{"compound": "MgSn2P2", "space_group": "Cmc21", "method": "PBEsol", "average volume per atom [Å³/atom]": 23.9}
{"compound": "CmSi2", "space_group": "I4_1/amd, No. 141", "method": "HSE06", "remark": "doubtful: it relaxed to a cell whose proportions differ from the given one's by over 8%", "average volume per atom [Å³/atom]": 19.9}
{"compound": "SrRhIrGe2", "space_group": "I-4m2, No. 119", "method": "r2SCAN", "average volume per atom [Å³/atom]": 19.1}
{"compound": "CrTi2HfC2N2", "space_group": "Cm, No. 8", "system": "ordered Cm structure with 29% unlike-atom pairs", "method": "PBEsol", "average volume per atom [Å³/atom]": 9.9}
{"compound": "VNi5", "space_group": "Cmmm, No. 65", "system": "uniaxial strain ∥ [001]: -1.5%", "method": "MEAM (force field)", "remark": "doubtful: it relaxed to a cell whose proportions differ from the given one's by over 8%", "average volume per atom [Å³/atom]": 11.5}
{"compound": "Rh2Co8Ni", "space_group": "C2/m, No. 12", "method": "PBEsol", "average volume per atom [Å³/atom]": 11.1}
{"compound": "ScBN2", "space_group": "C2/m", "method": "r2SCAN", "average volume per atom [Å³/atom]": 9.3}
{"compound": "BaZnSi", "space_group": "P63/mmc", "method": "MACE-MPA-0 (machine-learned potential)", "average volume per atom [Å³/atom]": 27.4, "measured": "volume 26.90 Å³/atom (diffraction)"}
{"compound": "Na2CuTlF6", "space_group": "Fm-3m, No. 225", "method": "r2SCAN", "average volume per atom [Å³/atom]": 15.5}
{"compound": "Y3Te2Se2", "space_group": "C2/m, No. 12", "method": "HSE06", "average volume per atom [Å³/atom]": 29.5}
{"compound": "Sb2S7", "space_group": "P-1", "system": "-3% biaxial strain in the (001) plane", "method": "rev-vdW-DF2", "average volume per atom [Å³/atom]": 24.7}
{"compound": "CdMn3Se2Te2", "space_group": "R3m", "method": "PBEsol", "remark": "not the ground state", "average volume per atom [Å³/atom]": 28.2}
{"compound": "Nb3TiB2Sn2", "space_group": "P3m1", "method": "PET-OMAD-S (machine-learned potential)", "average volume per atom [Å³/atom]": 16.0}
{"compound": "In3BP4", "space_group": "Imm2, No. 44", "system": "biaxial ε∥ = +2.4%, (001) plane", "method": "GFN1-xTB (tight binding)", "average volume per atom [Å³/atom]": 24.3}
{"compound": "Sb2Se3", "space_group": "R-3m, No. 166", "system": "pressurized to 2 GPa", "method": "LDA", "average volume per atom [Å³/atom]": 24.3, "measured": "Sb2Se3 (Pnma) at ambient pressure: volume 26.92 Å³/atom (diffraction)"}
{"compound": "AgGaSO", "space_group": "Pc, No. 7", "system": "ordered P1 structure with 50% unlike-atom pairs", "method": "LDA", "average volume per atom [Å³/atom]": 16.4}
{"compound": "NbCu2", "space_group": "I4/mmm, No. 139", "method": "optB88-vdW", "average volume per atom [Å³/atom]": 14.0}
{"compound": "YIn5AlN7", "space_group": "R3m", "system": "+1% biaxial strain in the (0001) plane", "method": "PBEsol", "average volume per atom [Å³/atom]": 12.4}
{"compound": "AgS2TaO7", "space_group": "Cmcm, No. 63", "system": "biaxial ε∥ = +1.6%, (100) plane", "method": "rev-vdW-DF2", "average volume per atom [Å³/atom]": 14.0}
{"compound": "MgZnGa2Al2O8", "space_group": "Imm2, No. 44", "system": "biaxial ε∥ = -1%, (001) plane", "method": "PBEsol", "average volume per atom [Å³/atom]": 9.9}
{"compound": "Zr3Co4Si4", "space_group": "Immm, No. 71", "system": "biaxial ε∥ = -1.6%, (001) plane", "method": "PET-MAD-S 1.6 (machine-learned potential)", "average volume per atom [Å³/atom]": 13.6}
{"compound": "Ir7Co", "space_group": "I4/mmm, No. 139", "method": "LDA", "average volume per atom [Å³/atom]": 13.4}
{"compound": "C8H6Se2", "space_group": "P2_1/c, No. 14", "system": "pressurized to 4 GPa", "method": "LDA", "average volume per atom [Å³/atom]": 9.5}
{"compound": "ErP", "space_group": "P6_3/mmc, No. 194", "method": "PBEsol", "average volume per atom [Å³/atom]": 22.3}